Computed values

compound, space group, measured, functional, remark, volume [Å³/atom]
lithium magnesium orthophosphate (LiMgPO4), Pnma, volume = 10.05 Å³/atom (diffraction), r²SCAN+rVV10, -, 9.8
CuHgO6Se2, P21/c, "volume = 14.51 Å³/atom (293 K, diffraction)", rVV10, -, 15.1
Bi6Cu3S10I, Pnma, "volume = 23.98 Å³/atom (296 K, diffraction)", BLYP, it relaxed far from the starting structure, 27.6
Cu2MnIn, Fm-3m, volume = 15.02 Å³/atom (diffraction), vdW-DF-cx, -, 14.3
Al2Mo3O12, P21/c, -, PBE, -, 15.9
strontium metatantalate (SrTa2O6), Pnma, volume = 13.12 Å³/atom (diffraction), optB88-vdW, -, 13.3
C14 Laves phase NbFe2, P63/mmc, -, HSEsol, -, 13.9
Cs2AgVS4, Fddd, volume = 30.87 Å³/atom (diffraction), PBE+U, -, 32.9